DFT results

Within HSE, triclinic Au7Al (space group P-1, no. 2) is found to have a DOS within ~0.2 eV of E_F of 0.238 states/eV per atom.
Within GGA-PBEsol, cubic KPbTa2O6 (space group Fm-3m, no. 225) (uniaxial [110] strain of +2%) is found to have a DOS within ~0.2 eV of E_F of 0.242 states/eV per atom, a strain energy per atom of 2.975 meV atom⁻¹ and a uniaxial stress (tension positive) of 3.815 GPa.
Within GGA-PBEsol, tetragonal Sr4Hf3RuO12 (space group P4/mmm, no. 123) is found to have a net magnetization of 0.07 μB/atom.
Within mBEEF, tetragonal Gd2MoO6 (space group I-42m, no. 121) (16 GPa) is found to have a net magnetization of 1.56 μB/atom.
monoclinic K2Sn2O5 (space group C2/m, no. 12) was studied in GGA-PBEsol, where its average volume per atom equals 17.8 Å³ per atom.
Within r2SCAN+SOC, monoclinic PdNiGe2 (space group P2_1/m, no. 11) (6 GPa) is found to have a calculated band gap of 0.00 eV.
Within r²SCAN, orthorhombic Al2TaC2 (space group Immm, no. 71) is found to have an average volume per atom of 11.9 Å³ per atom.
rhombohedral HgAl4As4S (space group R3m, no. 160) was studied in PET-OMAD-S (machine-learned potential), where its elastic tensor component C44 equals 28.53 GPa, its polycrystalline Poisson's ratio ν (Hill average) equals 0.292, its longitudinal sound speed in the polycrystalline material equals 4.867 km s⁻¹, its transverse acoustic velocity v_T in polycrystalline form equals 2.638 km s⁻¹ and its Debye temperature from elastic constants equals 307.1 K.
Within MACE-MPA-0 (machine-learned potential), Ti7In4 (space group R-3m) is found to have an average volume per atom of 19.3 Å³ per atom.
orthorhombic VCr (space group Imma, no. 74) was studied in r²SCAN, where its average volume per atom equals 12.2 Å³ per atom.
monoclinic C10Br8 (space group P2_1/c, no. 14) was studied in r2SCAN+D4 (remark: doubtful: it relaxed to a cell whose proportions differ from the given one's by over 8%), where its average volume per atom equals 21.2 Å³ per atom. Measurements on C10Br8 (Pbcn) find a volume of 20.44 Å³/atom (100 K, diffraction).
Within r²SCAN, MgScZr (space group I4mm) is found to have an average volume per atom of 23.4 Å³ per atom.
Within OFR2, monoclinic KRuO3 (space group P2_1/c, no. 14) (remark: doubtful) is found to have a net magnetization of 0.20 μB/atom.
MnC18N5H16O4 (space group P-1) (+3% uniaxial strain along [001]) was studied in r2SCAN+rVV10 (remark: without LO-TO splitting), where its top zone-centre optical mode equals 3192 cm⁻¹.
Within SevenNet-l3i5 (machine-learned potential), tetragonal Tl2TiFCl4 (space group P4/mmm, no. 123) is found to have an average volume per atom of 28.7 Å³ per atom.
cubic MgZnC (space group P-43m, no. 215) was studied in DFT-LDA, where its hole effective mass (harmonic mean over directions) equals 0.506 mₑ and its median ħω of optical transitions equals 4.288 eV.
Y3TaO7 (space group Cmcm) (-1% biaxial strain in the (010) plane) was studied in GGA-PBEsol, where its average volume per atom equals 12.8 Å³ per atom. In the lab, unstrained Y3TaO7 (C2221) shows a volume of 13.17 Å³/atom (diffraction).
cubic Zn2AgS4 (space group Fd-3m, no. 227) (lattice parameters set to Co2AgS4 values) was studied in HSE, where its calculated band gap equals 0.00 eV.
CuAu-ordered Ga2PAs was studied in LAK, where its average volume per atom equals 22.4 Å³ per atom.
triclinic BiSe2 (space group P-1, no. 2) (1 GPa) was studied in GAM, where its hole effective mass (harmonic mean over directions) equals 0.334 mₑ.
trigonal Ni2AuCuSn4 (space group P-31m, no. 162) was studied in HSE, where its calculated band gap equals 0.00 eV.
Within GGA-PBEsol, Ti12Cu3Ni (space group I4/mmm) is found to have an average volume per atom of 15.1 Å³ per atom.
Within HSE, Na2AgTlF6 (space group R3) (-1% biaxial strain in the (11-20) plane) is found to have a calculated band gap of 2.93 eV.
Within vdW-DF3-opt2, Ti3TaAl2C2 (space group P3m1) is found to have a DOS within ~0.2 eV of E_F of 0.372 states/eV per atom.